Computed values

An In-for-Sn substitution in Sr₂HfSnO₆ in I4/m, no. 87 (1 in 4) was studied in r²SCAN, where its total magnetization of the cell equals 1.004 μB and its highest spin magnetic moment among all atomic sites equals 0.097 μB.

CsSrBr₃(112̄0) in R3c, no. 161 (16.7 Å film) was studied in SCAN+rVV10, where its E_vac − E_VBM equals 6.9 eV.

Within GGA-PBEsol, a film with its surfaces parallel to the (110) planes of CrZn₄ (about 13 Å thick ({210} on the underlying cubic axes), with Cu for the outermost Zn) is found to have a mean density of states in a window of roughly ±0.2 eV centred on EF of 0.429 states/eV per atom and a degree of spin polarisation around EF of -17.25 %.

SrTeO₄(100) in Pbcn, no. 60 (8.4 Å film) was studied in r2SCAN+D3(BJ)-ATM, where its E_vac − E_VBM equals 6.7 eV.

fluorite-type PtSn₂ was studied in SCAN, where its mean density of states in a window of roughly ±0.4 eV centred on EF equals 0.340 states/eV per atom.

A Te-for-As substitution (site 1 of 3) in In₅Al₃P₅As₃ in P3m1, no. 156 (1 in 9) was studied in r²SCAN, where its substitution energy E_sub equals 1.2 eV.

Within GGA-PBEsol, SrHN(001) in Cmcm, no. 63 (13.6 Å film) is found to have an E_vac − E_VBM of 2.7 eV.

Cs₄LiNi₅S₈ in Pm, no. 6 (close pair) was studied in HSE06 (remark: doubtful), where its total magnetization of the cell equals 0.500 μB and its highest spin magnetic moment among all atomic sites equals 0.136 μB.

Within GGA-PBEsol, Hf₃Ir₃GaGe₂ in P6̄2m, no. 189 is found to have an average volume per atom of 16 A^3/atom.

RbNaCdO₂ in C2/c, no. 15 was studied in AM05, where its electron band mass equals 0.31 m0.

Within r²SCAN, a Ta-for-Nb substitution in Nb₃Sb₂Te₅ in I4̄3m, no. 217 (1 in 12) is found to have a cell parameter a of 9.894 Å, an average distance from the dopant site to its 9 nearest neighbors of 2.929 Å and a relative change in mean atomic volume of -0.009 %.

When undoped Tl4PbTe3 (tetragonal, I4/mcm) is measured, the band gap is 0.19 eV (single crystal, ellipsometry / UV-vis diffuse reflectance). A Sb-for-Te substitution (8-fold site) in Tl₄PbTe₃ in I4/mcm, no. 140 (1 in 12) was studied in HSE06, where its calculated largest energy gap near the Fermi level equals 0.215 eV and its calculated HOMO-LUMO gap equals 0.000 eV.

Within HSE06, a Sb-for-P substitution in Y₄PSe₂S in P2/m, no. 10 (1 in 4) is found to have a substitution energy E_sub of 1.8 eV.

H substituting for O (site 2 of 2) in a sheet of MoO2Cl2 (1 in 8) was studied in r²SCAN (remark: doubtful: the result may have an error that comes from the set-up or the analysis), where its highest spin magnetic moment among all atomic sites equals 0.380 μB.

Within SevenNet-l3i5 (machine-learned potential), La₂Ir₂RuNi in C2/m, no. 12 is found to have an average volume per atom of 19 A^3/atom.

Within GGA-PBEsol, a neutral N vacancy defect (site 1 of 8) in In₇AlN₈ in P3m1, no. 156 (48-atom cell) (remark: doubtful: the moment doesn't fit the electron count, so bands are partly filled on this k-mesh) is found to have a total magnetization of the cell of 0.741 μB and a highest spin magnetic moment among all atomic sites of 0.061 μB.

A Fe-for-Pt substitution (next to 2 Mo, 6 Ni and 4 Pt) in MoPt₆Ni₅ in Cmmm, no. 65 (1 in 18) was studied in r²SCAN, where its mean density of states in a window of roughly ±0.4 eV centred on EF equals 0.912 states/eV per atom, its degree of spin polarisation around EF equals -42.89 %, its total magnetization of the cell equals 14.88 μB and its highest spin magnetic moment among all atomic sites equals 3.172 μB.

Within LDA, InAlGaP₂As in C2, no. 5 (remark: doubtful: it includes the strain energy of another functional's geometry) is found to have a formation energy of -0.4 eV/atom.

RbMnVCl₆ in P312, no. 149 was studied in GGA-PBEsol (remark: without LO-TO splitting), where its highest phonon wavenumber at q = 0 (without LO–TO splitting) equals 317 cm-1.

Within r²SCAN, a neutral Ga vacancy defect in Pt₂AgGa in P4/mmm, no. 123 (32-atom cell) is found to have a mean density of states in a window of roughly ±0.4 eV centred on EF of 0.270 states/eV per atom.

SrAgBi(110) in F4̄3m, no. 216 (5.0 Å film) was studied in HSE06, where its calculated minimum vertical band gap equals 0.807 eV.

A Fe-for-In substitution (site 3 of 6) in In₃PAs₂ in Pm, no. 6 (8.33% Fe) was studied in GGA-PBEsol, where its total magnetization of the cell equals 2.972 μB and its highest spin magnetic moment among all atomic sites equals 2.427 μB.

Within r²SCAN, a freestanding sheet of MnNiSTe in R3m, no. 160 (3 layers) (remark: doubtful) is found to have a total magnetic moment per atom of 0.9 Bohr magnetons per atom.

A neutral Ge vacancy defect in a sheet of AlGeTe₃ (40-atom cell) was studied in LDA (remark: doubtful), where its work function equals 5.6 eV.